compound	symmetry	experiment	functional	energy of formation [eV/atom]
Pd3Pb	Pm-3m, cubic	formation enthalpy -118 kJ/mol (give or take 0.032, by direct synthesis calorimetry)	DFT (r2SCAN)	-0.32
ordered Pd3Hg4.5Zn0.5Te	P-4m2, tetragonal	-	r2SCAN+rVV10	-0.20
Hf2Ag3B3	Cmcm	-	DFT (r2SCAN)	-0.58
ordered Hg0.2Cd0.8S	I-4, tetragonal	-	r2SCAN+rVV10	-0.67
Cu2TaAl	P2_1, monoclinic	-	DFT (r2SCAN)	-0.20
Ti2AlN MAX phase	-	-	hybrid DFT (HSE06)	-1.25
Na10CaIn8TiS20	P2/m, monoclinic	-	hybrid DFT (HSE06)	-1.11
HfMnZn2	R-3m	-	DFT (r2SCAN)	-0.23